First-principles data

DFT-r2SCAN predicts that tetragonal CaYSi4 [I-4m2] has a G-modulus of 40 GPa and a tensile modulus of 103 GPa. an optimally tuned hybrid with spin-orbit coupling predicts that hexagonal ScNb3O6 [P6322] has a theoretical band gap Eg of 1.76 eV. DFT-r2SCAN gives a (102)-oriented surface of orthorhombic RbBaSb [Pnma] a surface energy per unit area of 0.33 J m-2. DFT-HSE06 gives rhombohedral YBiO3 [R-3] a ΔHf of -2.34 eV per atom. strained cells' levels (r2SCAN, without spin-orbit coupling) gives cubic actinium phosphide (AcP) [Fm-3m] (temperature: 300, bands: hse06, carriers: electrons, doping: 19) an electron deformation potential of 5.4 eV. DFT-r2SCAN gives a (10-1)-oriented surface of monoclinic Sb2O2(SO4) [C2/c] a surface energy per unit area of 0.18 J m-2. Boltzmann equation in PET-MAD, on a structure that the potential relaxed and DFT didn't gives rhombohedral YNiSb [R3m] (temperature: 300) a fractional contribution of the wave-like channel to κph at room temperature from the BTE using a machine-learning potential (MLP) of 6.43 %, a relative weight of the four-phonon channel in the scattering of phonons that carry heat, from MLIP-based Boltzmann transport at room temperature of 8.4 %, a thermal-conductivity-weighted median phonon mean free path at room temperature from the BTE with a machine-learning interatomic potential of 16.2 nm, an aa component of the lattice thermal conductivity tensor at room temperature (phonon Boltzmann equation, ML interatomic potential) of 3.61 W m-1 K-1, a b-axis lattice thermal conductivity at room temperature (machine-learned interatomic potential, phonon BTE) of 3.61 W m-1 K-1 and a lattice thermal conductivity along the c axis at room temperature (BTE, MLIP) of 3.42 W m-1 K-1. Experimentally, YNiSb (F-43m) has a thermal conductivity of 2.3 W/(m K) (300 K, lattice part). r2SCAN+rVV10 predicts that 3C-aluminium nitride has a volume per atom of 10.4 Å^3/atom. In the lab, AlN (P63mc) shows a volume of 10.43 Å³/atom (diffraction). DFT-r2SCAN gives Pt4SeS3 [I-42m] a bulk modulus K of 136 GPa. r2SCAN, of the electrons alone, at long wavelengths gives monoclinic SnSi2O6 [C2/c] a refractive index anisotropy (Δn) of 0.011 and an optical index n of 1.703. DFT-r2SCAN gives cubic Sc4RuIr3 [Im-3m] a volume per atom of 16.4 Å^3/atom. DFT-HSE06 gives trigonal K7Cu5Si5H10 [P321] a volume per atom of 23.9 Å^3/atom.